First-principles data

MgCd₃Se₄ (P4̄3m) by r2SCAN+D3(BJ)-ATM => cell volume per atom 27.8 Å3/atom
Zr₆CdGa (Pm3̄) by r2SCAN meta-GGA => cell volume per atom 21.4 Å3/atom
BaPdSb (P6̄m2) by DFT (PBEsol) => cell volume per atom 29.0 Å3/atom
Pt2Si (I4/mmm), +1% uniaxial strain along [001] by MACE-MPA-0 (machine-learned potential) => cell volume per atom 15.6 Å3/atom [experiment: unstrained Pt2Si (I4/mmm): volume = 15.49 Å³/atom (diffraction)]
wurtzite CdO (P63mc), +3% biaxial strain in the (10-10) plane by r2SCAN meta-GGA => cell volume per atom 16.5 Å3/atom [experiment: unstrained CdO (Fm-3m): volume = 12.95 Å³/atom (diffraction)]
InPt₂Te₃ (P3̄m1) by PET-MAD-S 1.6 (machine-learned potential) => cell volume per atom 24.8 Å3/atom
NaLiK₂S₂ (C2) by PET-OMAD-S (machine-learned potential) => cell volume per atom 25.3 Å3/atom
In₂GaAl₂N₅ (R3m), uniaxial strain ε = +1% along [11̄00] by DFT (PBEsol) => cell volume per atom 12.6 Å3/atom
Ba4P2O (Cmce), +0.5% biaxial strain in the (001) plane by HSE06 hybrid DFT => cell volume per atom 31.8 Å3/atom
HfTiO₄ (I4₁/amd) by DFT-LDA => cell volume per atom 11.7 Å3/atom
PdAs₂ (Pnnm) by vdW-DF2 => cell volume per atom 21.7 Å3/atom [experiment: PdAs2 (Pa-3): volume = 17.81 Å³/atom (diffraction)]
SrPbSn₂O₆ (R3), uniaxial strain ε = -1.6% along [0001] by r2SCAN meta-GGA => cell volume per atom 15.0 Å3/atom
Ga₇NAs₆ (R3) by DFT (PBEsol) => cell volume per atom 20.6 Å3/atom
Ca₂Pd (I4/mmm) by DFT-LDA => cell volume per atom 25.8 Å3/atom
Sr₂LaAl₉ (R3̄m) by PET-OMat-S (machine-learned potential) => cell volume per atom 21.8 Å3/atom
RuCoAl (Cmcm), under biaxial strain of +0.8% in the (001) plane by DFT (PBEsol) => cell volume per atom 12.7 Å3/atom
Ra₂LaMoO₆ (Fm3̄m), under biaxial strain of -1% in the (001) plane by r2SCAN+SOC => cell volume per atom 16.2 Å3/atom
TiPtCu₄ (F4̄3m) by WC => cell volume per atom 12.7 Å3/atom
Nb4WMo (P-3m1) by MACE-MPA-0 (machine-learned potential) => cell volume per atom 17.4 Å3/atom
RuB (P-6m2) by HSE06 hybrid DFT => cell volume per atom 9.9 Å3/atom
CoAsS (Pmn21) by DFT (PBEsol) => cell volume per atom 14.3 Å3/atom [experiment: CoAsS (Pca21): volume = 14.49 Å³/atom (diffraction)]
In₂HgTe₂ (P2₁/m) by r2SCAN meta-GGA => cell volume per atom 31.1 Å3/atom
Zr₂WN₃ (P3̄m1) by r2SCAN meta-GGA => cell volume per atom 11.3 Å3/atom
Cs2PdCl4 (P4/mmm) by AM05 => cell volume per atom 35.7 Å3/atom [experiment: volume = 36.76 Å³/atom (diffraction)]